NbSSe, sheet by revPBE => mean density of states in a window of roughly ±0.2 eV centred on E_F 0.897 states/eV per atom
B2 AuY (Pm-3m) by PBEsol => mean density of states in a window of roughly ±0.2 eV centred on E_F 0.604 states/eV per atom, average electron speed at the Fermi level 6.070 10⁵ m/s
AlHgO2 (R-3m), in the AgAlO2 lattice by optB88-vdW => mean density of states in a window of roughly ±0.2 eV centred on E_F 0.262 states/eV per atom, average electron speed at the Fermi level 4.449 10⁵ m/s
Si3GeSn2 (Imm2), +1.6% uniaxial strain along [001] by WC => mean density of states in a window of roughly ±0.2 eV centred on E_F 0.106 states/eV per atom
TiSi (Cmmm) by SCAN => mean density of states in a window of roughly ±0.2 eV centred on E_F 0.501 states/eV per atom
tin carbide (P3m1) by rSCAN => mean density of states in a window of roughly ±0.2 eV centred on E_F 0.087 states/eV per atom
CuBr2 (P-3m1) by LDA => mean density of states in a window of roughly ±0.2 eV centred on E_F 1.908 states/eV per atom, average electron speed at the Fermi level 1.522 10⁵ m/s, largest local spin magnetic moment μ_spin 0.000 μB [observed: CuBr2 (C2/m): ordered moment = 0.39 μB (for Cu, at 1.8 K, by neutron diffraction, on a powder)]
Co2Ru2TiTa (Imm2), -4.5% biaxial strain parallel to (010), zero out-of-plane strain by PBEsol => mean density of states in a window of roughly ±0.2 eV centred on E_F 1.072 states/eV per atom, energy difference ΔE with respect to the unstrained lattice 116.3 meV/atom, mean in-plane stress (negative in compression) -33.53 GPa
PtGeSb2Te5 (P3m1), +1.5% biaxial strain parallel to (0001), zero out-of-plane strain by rev-vdW-DF2 => mean density of states in a window of roughly ±0.2 eV centred on E_F 0.708 states/eV per atom, energy difference ΔE with respect to the unstrained lattice 4.406 meV/atom, mean in-plane stress (negative in compression) 1.553 GPa
NiPt (R-3m), in the PtCu lattice by PBE => mean density of states in a window of roughly ±0.2 eV centred on E_F 1.529 states/eV per atom, average electron speed at the Fermi level 3.156 10⁵ m/s, spin polarization near the Fermi level -69.06 %, largest local spin magnetic moment μ_spin 0.817 μB [observed: unstrained Ni0.5Pt0.5 (alloy, Fm-3m): ordered moment = 0.28 μB (for Ni, magnetic diffuse neutron scattering)]
NiPtCoCu (Pmmm) by WC => mean density of states in a window of roughly ±0.2 eV centred on E_F 1.346 states/eV per atom, average electron speed at the Fermi level 2.334 10⁵ m/s, spin polarization near the Fermi level -63.74 %, largest local spin magnetic moment μ_spin 1.799 μB
WTiSe2 (P-3m1) by PBEsol+SOC => mean density of states in a window of roughly ±0.2 eV centred on E_F 0.752 states/eV per atom, average electron speed at the Fermi level 3.647 10⁵ m/s
WNbSe4 (P-6m2), (0001) plane strained biaxially by -1.2% by r²SCAN => mean density of states in a window of roughly ±0.2 eV centred on E_F 0.432 states/eV per atom
In4Au (Ccce), shear strain of +3% between the [001] and [010] directions by PBEsol => mean density of states in a window of roughly ±0.2 eV centred on E_F 0.380 states/eV per atom, energy difference ΔE with respect to the unstrained lattice 0.397 meV/atom, τ 0.173 GPa
Nb2HfO6 (C2), in the HfTi2O6 lattice by rev-vdW-DF2 => mean density of states in a window of roughly ±0.2 eV centred on E_F 0.642 states/eV per atom
δ′-niobium nitride (P63/mmc) by vdW-DF2 => mean density of states in a window of roughly ±0.2 eV centred on E_F 0.214 states/eV per atom, average electron speed at the Fermi level 3.797 10⁵ m/s, Hill-averaged shear modulus G_H 164.6 GPa, VRH Young's modulus 408.1 GPa, elastic modulus C11 486.1 GPa, elastic modulus C12 176.1 GPa [observed: NbN (phase not stated): shear modulus = 156 GPa (isotropic average), Young's modulus = 493 GPa]
SnCoCuAg (F-43m) by PBEsol => mean density of states in a window of roughly ±0.2 eV centred on E_F 0.688 states/eV per atom, average electron speed at the Fermi level 4.584 10⁵ m/s, spin polarization near the Fermi level -30.72 %, largest local spin magnetic moment μ_spin 0.606 μB
tetragonal RuTa, (110) plane strained biaxially by -1% by PBE => mean density of states in a window of roughly ±0.2 eV centred on E_F 0.981 states/eV per atom, average electron speed at the Fermi level 4.933 10⁵ m/s, energy difference ΔE with respect to the unstrained lattice 3.124 meV/atom, mean in-plane stress (negative in compression) -3.139 GPa
Cu3Ni (Cmmm), (100) plane strained biaxially by +1.2% by PBEsol => mean density of states in a window of roughly ±0.2 eV centred on E_F 0.496 states/eV per atom, average electron speed at the Fermi level 5.036 10⁵ m/s, energy difference ΔE with respect to the unstrained lattice 2.612 meV/atom, mean in-plane stress (negative in compression) 3.522 GPa
YReRh2Si2 (Cmmm) by LDA => mean density of states in a window of roughly ±0.2 eV centred on E_F 0.697 states/eV per atom
Mn3ZnTe4 (P-3m1), in the CdMn3Te4 lattice by LDA => mean density of states in a window of roughly ±0.2 eV centred on E_F 0.735 states/eV per atom, spin polarization near the Fermi level -5.78 %, largest local spin magnetic moment μ_spin 3.888 μB
ordered In0.5Ga0.5P (Pmmn) by r²SCAN => mean density of states in a window of roughly ±0.2 eV centred on E_F 0.288 states/eV per atom
AgInAu2Sn (P3m1) by PBE => mean density of states in a window of roughly ±0.2 eV centred on E_F 0.350 states/eV per atom
B2 CoAl (Pm-3m) by LDA => mean density of states in a window of roughly ±0.2 eV centred on E_F 0.392 states/eV per atom, average electron speed at the Fermi level 3.082 10⁵ m/s, Hill-averaged shear modulus G_H 123.7 GPa, VRH Young's modulus 309.5 GPa, elastic modulus C11 322.7 GPa, elastic modulus C12 150.0 GPa [observed: Young's modulus = 300 GPa (B2, 250 K)]
Li3SeS2 (P4/mmm), at 15 gigapascals by revPBE+D3(BJ) => mean density of states in a window of roughly ±0.2 eV centred on E_F 0.244 states/eV per atom
SnGeCO (P3m1) by r²SCAN (remark: doubtful) => mean density of states in a window of roughly ±0.2 eV centred on E_F 0.055 states/eV per atom
WZrK2O6 (P4/mmm), (100) plane strained biaxially by -2.4% by SCAN => mean density of states in a window of roughly ±0.2 eV centred on E_F 0.099 states/eV per atom
VWS2Se2 (P-6m2), in the WMoS2Se2 lattice by PBE => mean density of states in a window of roughly ±0.2 eV centred on E_F 0.175 states/eV per atom, spin polarization near the Fermi level -9.18 %, largest local spin magnetic moment μ_spin 1.172 μB
tungsten triselenide (Pm-3m) by r²SCAN => mean density of states in a window of roughly ±0.2 eV centred on E_F 0.678 states/eV per atom, average electron speed at the Fermi level 5.976 10⁵ m/s
TaMoN2 (P-3m1) by r²SCAN => mean density of states in a window of roughly ±0.2 eV centred on E_F 0.397 states/eV per atom
Al2B2N3As (R3m), at 2 gigapascals by PBE+D4 => mean density of states in a window of roughly ±0.2 eV centred on E_F 0.096 states/eV per atom
Ni2Mn (P-3m1) by LDA => mean density of states in a window of roughly ±0.2 eV centred on E_F 1.641 states/eV per atom, average electron speed at the Fermi level 2.645 10⁵ m/s, Hill-averaged shear modulus G_H 122.2 GPa, VRH Young's modulus 320.3 GPa, elastic modulus C11 474.6 GPa, elastic modulus C12 218.5 GPa